Calculated properties

Compound  Space group  Case  Method  Remark  Result  measured
rock salt ZrN  Fm-3m  +4.5% biaxial strain in the (110) plane, other dimensions held  GGA-PBEsol  -  average nearest-neighbor distance 2.328 Å; minimum first-shell distance around N 2.328 Å; distance from N to its farthest first-shell neighbor 2.378 Å  -
Pb3Zn  Fm-3m  -  LDA  -  calculated electronic band gap 0.00 eV  -
ZnTe  -  +1.2% biaxial strain in the (001) plane  SevenNet-0 (machine-learned potential)  -  atomic volume 29.8 Å^3/atom  unstrained ZnTe (F-43m): volume 28.22 Å³/atom (diffraction)
CrTa2C3  Immm  +2% biaxial strain in the (001) plane, other dimensions held  MACE-MPA-0 (machine-learned potential)  -  energy difference ΔE with respect to the unstrained lattice 17.14 meV/atom; mean in-plane stress σ_∥ (positive = tensile) 12.58 GPa  -
SnSi2  Cm  -  GFN1-xTB (tight binding)  -  atomic volume 24.8 Å^3/atom  -
PtPN3  Amm2  -  GGA-PBEsol  -  atomic volume 15.3 Å^3/atom  -
GaIn3Te4  P3m1  -  PET-OMat-S+D3(BJ) (machine-learned potential)  -  wavenumber of the lowest-lying optical phonon at the Brillouin zone centre (negative if imaginary) 19.36 cm^-1  -
Ni2AgBaF7  Imma  -  PBE+U  -  formation energy from the elements -2.63 eV/atom  -
hexagonal Gd2O3  P-3m1  -  GGA-PBEsol  -  B_0 145 GPa  Gd2O3 (cubic C-type, Ia-3): bulk modulus 188 GPa (pressure derivative fixed at 4)
ZnN2H4Se  P21  -  PET-OMAD-S (machine-learned potential)  without LO-TO splitting  maximum zone-center phonon frequency (no LO-TO splitting) 3308 cm^-1  -
Mo3WTe8  Imm2  +2% biaxial strain in the (010) plane  rev-vdW-DF2  doubtful  energy difference ΔE with respect to the unstrained lattice 8.959 meV/atom  -
AlRuBi2O6  P4/mmm  at 8 GPa  GGA-PBE  -  DOS within ~0.2 eV of E_F 0.328 states/eV per atom; spin polarisation in the vicinity of the Fermi level -15.01 %; max. atomic spin moment m_s 0.543 Bohr magnetons  -
MoTaS4  P-6m2  +1% biaxial strain in the (0001) plane, other dimensions held  PBE+D3(BJ)  without LO-TO splitting  maximum zone-center phonon frequency (no LO-TO splitting) 441 cm^-1  -
Cd2Hg2SeSTe2  Pmm2  -2.25% biaxial strain in the (010) plane, other dimensions held  PBE+D4  -  energy difference ΔE with respect to the unstrained lattice 10.64 meV/atom; mean in-plane stress σ_∥ (positive = tensile) -2.556 GPa  -
Ca2ZrTiO6  I4/m  -  GGA-PBEsol  -  formation energy from the elements -3.30 eV/atom  -
Al2CuNi  P2/m  +1% biaxial strain in the (001) plane  GGA-PBE  -  DOS within ~0.2 eV of E_F 0.368 states/eV per atom; Fermi-surface average of v_F 6.614 10⁵ m/s  -